Calculated properties

Crystal; Symmetry; System; experimental value; Method; Remark; Result
BiSb₅Se₆Te₃; P1; neutral Se monovacancy (site 6 of 6), 30-atom cell; -; PBEsol0; -; "calculated widest band gap in the vicinity of the Fermi level 0.994 eV; calculated energy gap between occupied and unoccupied states 0.994 eV"
Sc₃InAl₄N₈; Cm; neutral Al monovacancy (site 2 of 4), 32-atom cell; -; GGA-PBEsol; -; "calculated widest band gap in the vicinity of the Fermi level 1.183 eV; calculated energy gap between occupied and unoccupied states 0.000 eV"
LiOH; P4/nmm; neutral Li interstitial, 48-atom cell; -; rVV10; -; "calculated widest band gap in the vicinity of the Fermi level 3.949 eV; calculated energy gap between occupied and unoccupied states 0.000 eV"
KZnB₃O₆; P1̄; neutral Zn self-interstitial, 44-atom cell; -; HSE; -; "calculated widest band gap in the vicinity of the Fermi level 3.562 eV; calculated energy gap between occupied and unoccupied states 3.562 eV"
Ba₂ZrTiO₆; Fm3̄m; neutral Ti self-interstitial, 30-atom cell; undoped Ba2ZrTiO6 (alloy, Pm-3m): band gap 3.3 eV (diffuse reflectance); r²SCANh; doubtful: the moment doesn't fit the electron count, so bands are partly filled on this k-mesh; "calculated widest band gap in the vicinity of the Fermi level 2.892 eV; calculated energy gap between occupied and unoccupied states 0.000 eV; net magnetic moment of the simulation cell (spin only) 1.25 Bohr magnetons; maximum spin magnetic moment on a single atom 0.638 Bohr magnetons"
NaO₃Cl; P2₁3; Mg dopant on a Na site, 1 in 8; -; HISS; -; "calculated widest band gap in the vicinity of the Fermi level 6.078 eV; calculated energy gap between occupied and unoccupied states 0.401 eV; net magnetic moment of the simulation cell (spin only) 1 Bohr magnetons; maximum spin magnetic moment on a single atom 0.083 Bohr magnetons"
Bi₄Ge₃O₁₂; I4̄3d; Si dopant on a Ge site, 1 in 6; undoped Bi4Ge3O12 (eulytite, I-43d): band gap 4.1 eV (298 K, approximate); LDA; -; "calculated widest band gap in the vicinity of the Fermi level 3.552 eV; calculated energy gap between occupied and unoccupied states 3.552 eV"
Hf₂ZrSiC₄; P3m1; neutral antisite Hf on the Zr sublattice, 32-atom cell; -; HSE; -; "calculated widest band gap in the vicinity of the Fermi level 1.770 eV; calculated energy gap between occupied and unoccupied states 1.770 eV"
InGaSe₃; Cc; neutral antisite Ga on the In sublattice, 30-atom cell; -; r²SCAN+D4; -; "calculated widest band gap in the vicinity of the Fermi level 1.355 eV; calculated energy gap between occupied and unoccupied states 1.355 eV"
Cs₂CaMnF₆; Fm3̄m; neutral antisite Ca on the Cs sublattice, 30-atom cell; -; DD-PBE0; -; "calculated widest band gap in the vicinity of the Fermi level 4.433 eV; calculated energy gap between occupied and unoccupied states 2.701 eV; net magnetic moment of the simulation cell (spin only) 14 Bohr magnetons; maximum spin magnetic moment on a single atom 4.517 Bohr magnetons"
LiNbO3-type ZnGeO3; R3c; -; -; evGW0@r²SCAN; -; "calculated widest band gap in the vicinity of the Fermi level 4.176 eV; calculated energy gap between occupied and unoccupied states 4.176 eV"
Cd₃S₂Se; Pmn2₁; Al dopant on a Cd site (next to 4 S), 1 in 12; -; HSE; -; "calculated widest band gap in the vicinity of the Fermi level 1.347 eV; calculated energy gap between occupied and unoccupied states 0.000 eV"
t-HfO₂; -; -; HfO2 (monoclinic, P21/c): band gap 5.8 eV; B3LYP; -; "calculated widest band gap in the vicinity of the Fermi level 6.666 eV; calculated energy gap between occupied and unoccupied states 6.666 eV"
In₆NP₃As₂; Cm; neutral antisite N on the P sublattice (site 2 of 3), 36-atom cell; -; PBEsol0+SOC; -; "calculated widest band gap in the vicinity of the Fermi level 1.037 eV; calculated energy gap between occupied and unoccupied states 1.037 eV"
Pb5SnS2Te4; Pm; neutral S-on-Te antisite (site 1 of 4), 24-atom cell; -; DD-RSH-CAM; -; "calculated widest band gap in the vicinity of the Fermi level 0.624 eV; calculated energy gap between occupied and unoccupied states 0.624 eV"
K₂UO₄; I4/mmm; -; -; HSE; -; "calculated widest band gap in the vicinity of the Fermi level 3.925 eV; calculated energy gap between occupied and unoccupied states 3.925 eV"
InAlPSb; Pmc21; neutral Sb-on-In antisite, 32-atom cell; -; HSE; -; "calculated widest band gap in the vicinity of the Fermi level 0.791 eV; calculated energy gap between occupied and unoccupied states 0.791 eV"
Sr3SiO5; P4/ncc; Ag substituting for Sr (6-fold site), 1 in 12; -; HSE; -; "calculated widest band gap in the vicinity of the Fermi level 3.419 eV; calculated energy gap between occupied and unoccupied states 1.269 eV; net magnetic moment of the simulation cell (spin only) 1 Bohr magnetons; maximum spin magnetic moment on a single atom 0.399 Bohr magnetons"
SrLaAgS2Te; Cmcm; -; -; HSE; -; "calculated widest band gap in the vicinity of the Fermi level 1.796 eV; calculated energy gap between occupied and unoccupied states 1.796 eV"
InGa₃S₄; R3m; neutral S monovacancy (site 1 of 4), 32-atom cell; -; HSE06+D3(BJ); -; "calculated widest band gap in the vicinity of the Fermi level 0.921 eV; calculated energy gap between occupied and unoccupied states 0.921 eV"
ZrTi₂O₆; C2; -; -; evGW@r²SCAN; -; "calculated widest band gap in the vicinity of the Fermi level 7.493 eV; calculated energy gap between occupied and unoccupied states 7.493 eV"
AlNbO₄; C2/c; neutral Nb monovacancy, 24-atom cell; -; HSE; -; "calculated widest band gap in the vicinity of the Fermi level 1.127 eV; calculated energy gap between occupied and unoccupied states 1.083 eV; net magnetic moment of the simulation cell (spin only) 5 Bohr magnetons; maximum spin magnetic moment on a single atom 0.942 Bohr magnetons"
KNaHg₂Br₆; R3̄; neutral Na monovacancy, 40-atom cell; -; SG4; -; "calculated widest band gap in the vicinity of the Fermi level 2.266 eV; calculated energy gap between occupied and unoccupied states 0.000 eV"
CaGe2O5; P-1; -; -; HSE; -; "calculated widest band gap in the vicinity of the Fermi level 4.644 eV; calculated energy gap between occupied and unoccupied states 4.644 eV"
SrGeP₂O₈; C2/c; neutral H interstitial, 48-atom cell; -; HSE; -; "calculated widest band gap in the vicinity of the Fermi level 3.140 eV; calculated energy gap between occupied and unoccupied states 1.886 eV; net magnetic moment of the simulation cell (spin only) 1 Bohr magnetons; maximum spin magnetic moment on a single atom 0.251 Bohr magnetons"
chalcopyrite MgGeP₂; -; Ag dopant on a Mg site, 6.25% Ag; undoped MgGeP2 (sphalerite, F-43m): band gap 2.0 eV; HSE; -; "calculated widest band gap in the vicinity of the Fermi level 1.411 eV; maximum spin magnetic moment on a single atom 0.122 Bohr magnetons"
trigonal Se; -; substitutional Mg atom, 5.56% Mg; undoped Se (P3121): band gap 1.74 eV; LC-ωPBE; -; "calculated widest band gap in the vicinity of the Fermi level 5.448 eV; calculated energy gap between occupied and unoccupied states 5.448 eV"
SiO₂; I4̄2d; Fe dopant on a Si site, 25% Fe; undoped SiO2 (quartz, P3121): band gap 9.0 eV (approximate); HSE; doubtful: the cells may differ in a second way, such as a distortion that only some of them made, so their differences needn't come from the stated change; "calculated widest band gap in the vicinity of the Fermi level 2.552 eV; calculated energy gap between occupied and unoccupied states 1.152 eV; maximum spin magnetic moment on a single atom 3.553 Bohr magnetons"
BaTiO₃; C222₁; Se dopant on an O site (site 3 of 5), 1 in 18; undoped BaTiO3 (perovskite, P4mm): band gap 3.22 eV; HSE; -; "calculated widest band gap in the vicinity of the Fermi level 2.052 eV; calculated energy gap between occupied and unoccupied states 2.052 eV"
Mg₂GeO₄; Imma; -; Mg2GeO4 (spinel, Fd-3m): optical gap 5.1 eV (film, spectroscopic ellipsometry); r²SCAN+D3(BJ); -; "calculated widest band gap in the vicinity of the Fermi level 3.877 eV; calculated energy gap between occupied and unoccupied states 3.877 eV"
MgZrRhIn; F4̄3m; Hf dopant on a Zr site, 1 in 16; -; HSE; -; "calculated widest band gap in the vicinity of the Fermi level 0.757 eV; calculated energy gap between occupied and unoccupied states 0.757 eV"
KNaTa₂O₆; Fm3̄m; Li dopant on a Na site, 1 in 4; -; LMBJ; -; "calculated widest band gap in the vicinity of the Fermi level 3.809 eV; calculated energy gap between occupied and unoccupied states 3.809 eV"